[r²SCAN+rVV10] Ag3TaTe2Se2 (space group Cmm2): magnetization M = 0.00 μB/atom
[DFT-r2SCAN] Mo (space group Im-3m, #229): cell volume per atom = 15.7 Å³/atom; vs experiment: volume 15.57 Å³/atom (diffraction)
[HSE06 fit to orders] PdNb2O6 (space group P42/mnm), transition: Néel: mean-field Néel temperature T_N from HSE06 energy mapping = 88 K, Curie-Weiss temperature from HSE06 energy mapping = -75 K
[DFT-r2SCAN] Pt3Au2 (space group R-3m, #166): formation energy = 0.03 eV per atom
[DFT (LDA)] B2 RuGa (space group Pm-3m): dimensionless spin-fluctuation-mediated repulsion μₛ = 0.31
[DFT-HSE06] SrGa2Sb2O7 (space group R32, #155): calculated bandgap = 4.39 eV
[r²SCAN with independent particles and HSE06's gap, where absorption reaches 1 per μm] hexagonal Li2O2 (space group P63/mmc, #194), gap: HSE06, wavelength: 589, thickness: 500: photon energy at which the absorption coefficient reaches 1 μm⁻¹ = 4.71 eV
[perturbation theory (r²SCAN)] ordered Hg0.125Cd0.875Te (space group F-43m, #216): electronic dielectric constant supplied to AMSET = 8.1
[DFT-r2SCAN] LaGe (space group Cmcm, #63): ξ_0 (clean limit, r2SCAN) = 471 nm, λ_L (clean limit, r2SCAN) = 81 nm, twice the first moment of the Eliashberg function α²F(ω) in r2SCAN = 98 meV², logarithmic average phonon frequency ω_log in r2SCAN = 12.6 meV
[DFT-r2SCAN] AgAlSiO4 (space group R3c, #161): formation energy = -2.47 eV per atom
[r²SCAN+U] Cu2Mg(PO4)2 (space group P21/c): modulus of elasticity in shear = 45 GPa, modulus of elasticity in tension = 115 GPa
[Boltzmann equation in the hybrid HSE06] Rb2CrO3 (space group C2/c) (remark: without scattering by spins): κ_L,max/κ_L,min at 300 K (HSE06, BTE) = 2.77, HSE06-BTE phonon thermal conductivity at 300 K, minimised over all directions = 0.68 W/(m·K), Tr(κ_ph)/3 at 300 K at the HSE06 level = 1.12 W/(m·K)